Simulation summary

Crystal  Space group  Method  Average volume per atom [Å3/atom]  experimental value
AuNiY<sub>2</sub>  Amm2  r2SCAN  22.1  -
BiNiO<sub>6</sub>Sr<sub>2</sub>  I4/m  r²SCAN+U  12.9  -
C<sub>13</sub>H<sub>13</sub>NOS  Pc  r²SCAN+rVV10  9.3  -
Br<sub>6</sub>InSnY  P312  r²SCAN+rVV10  36.1  -
Ge<sub>6</sub>La<sub>2</sub>Mn<sub>6</sub>Sr  I4/mmm  r2SCAN  19.9  -
C6H4N6  P21/c  r²SCAN+rVV10  10.6  volume 11.14 Å³/atom (100 K, diffraction)
B<sub>4</sub>HfV  Immm  r2SCAN  9.0  -
CIr<sub>6</sub>Sc<sub>2</sub>  Fm-3m  r2SCAN  14.1  -
C<sub>12</sub>H<sub>16</sub>N<sub>6</sub>O<sub>6</sub>  P2<sub>1</sub>/c  r²SCAN+rVV10  8.8  -
CoMg<sub>6</sub>NiO<sub>8</sub>  P4/mmm  r²SCAN+U  9.3  -
Ni5RhGa2  Pbam  r2SCAN  11.6  -
Al<sub>2</sub>FeNb  P4/mmm  r2SCAN  14.2  -
FeNbSi  Cmcm  r2SCAN  13.9  -
BiCa<sub>2</sub>Sn<sub>2</sub>  P4/mbm  r²SCAN+rVV10  29.9  -
Pu2H5  I41/amd  r2SCAN  10.8  -
BaIr<sub>2</sub>Sn<sub>2</sub>  P4/nmm  r2SCAN  23.3  -
FrPt<sub>2</sub>Te<sub>3</sub>  R-3m  r²SCAN+rVV10  33.2  -
GeNi<sub>4</sub>Y  Cmmm  r2SCAN  13.7  -
AsPSr<sub>2</sub>Zn  Cmc2<sub>1</sub>  r²SCAN+rVV10  25.8  -
BaF  R-3m  r2SCAN  30.3  -
B<sub>2</sub>TaV  Amm2  r2SCAN  10.2  -
SrCaAu10  Pmmm  r2SCAN  21.0  -
Al<sub>3</sub>CuSc<sub>3</sub>Sn<sub>2</sub>  P-62m  r2SCAN  19.3  -
L21 CuNi<sub>2</sub>Sb  -  r2SCAN  13.0  -